First-principles data

When SnO (tin oxide) (Pmn2₁, no. 31) ((010) plane strained biaxially by -2.4%) is calculated with LDA (remark: without LO-TO splitting), the highest zone-center phonon is 473 cm⁻¹.

We ran LDA on Li2FeNi3O8 (R-3m) (+1.5% biaxial strain in the (0001) plane) and found that its lattice constant a is 5.689 Å, its lattice constant c is 13.48 Å, its density is 4.927 g/cm³, its mean distance to the nearest neighbour is 1.877 Å, its shortest distance from O to its first shell of neighbours is 1.864 Å and its longest distance from O to its first shell of neighbours is 1.933 Å.

Experiment gives unstrained Ni2MnIn (Fm-3m) an ordered moment of 3.7 μB (for Mn, 15 K, XMCD). We ran PBE on Ni₂MnIn intermetallic (Fm3̄m, no. 225) ((001) plane strained biaxially by -2.4%) and found that its density of states within about 0.2 eV of the Fermi level is 0.714 states/eV per atom, its mean Fermi velocity is 4.278 10⁵ m/s, its spin polarisation near the Fermi level is -37.08 %, its largest spin moment on one atom is 3.459 μB, its energy relative to the unstrained cell is 2.179 meV/atom and its mean in-plane stress, positive in tension is -0.726 GPa.

Measurements on IKO4 (I41/a) find a volume of 17.49 Å³/atom (diffraction). When IKO₄ (F4̄3m, no. 216) is calculated with PBE+D3, the volume is 23.3 Å³ per atom.

We ran PBEsol on Cs₂TaNbO₆ (cesium tantalum niobium oxide) (Fm3̄m, no. 225) and found that its lowest optical phonon at the zone centre (negative if imaginary) is -286.3 cm⁻¹, its mean electronic relative permittivity is 7.005, its long-wavelength refractive index (mean over directions) is 2.647 and its birefringence (extraordinary less ordinary index) is 0.000.

We ran r²SCAN+D3(BJ)-ATM on tetragonal perovskite KNbO₃ (uniaxially strained by -2.25% along [110], zero transverse strain) and found that its calculated smallest direct gap is 2.903 eV.

When PdAu₃Sn intermetallic (P3m1, no. 156) ((0001) plane strained biaxially by -1.5%) is calculated with r²SCAN (remark: doubtful), the energy relative to the unstrained cell is 3.483 meV/atom.

When La₂Co₃Cu₃ intermetallic (Pmmm, no. 47) ((001) plane strained biaxially by -1.2%) is calculated with LDA (remark: doubtful), the strain normal to the (001) plane is 1.428 %.

When a two-dimensional (2D) nanosheet of MoNbS₄ (molybdenum niobium sulfide) is calculated with PW91, the density of states within about 0.2 eV of the Fermi level is 0.491 states/eV per atom.

When C₃GeSi₂ (Imm2, no. 44) is calculated with PET-OMAD-S (machine-learned potential), the volume is 11.1 Å³ per atom.

We ran PBE on CN₄Ti₄V (R3m, no. 160) ((0001) plane strained biaxially by -0.75%) and found that its lattice constant a is 2.977 Å, its lattice constant c is 36.85 Å, its density is 5.466 g/cm³, its mean distance to the nearest neighbour is 2.104 Å, its shortest distance from N to its first shell of neighbours is 2.081 Å and its longest distance from N to its first shell of neighbours is 2.141 Å.

We ran MACE-MPA-0 (machine-learned potential) on HfFeCoNi intermetallic (Pmm2, no. 25) and found that its formation energy is -0.17 eV per atom.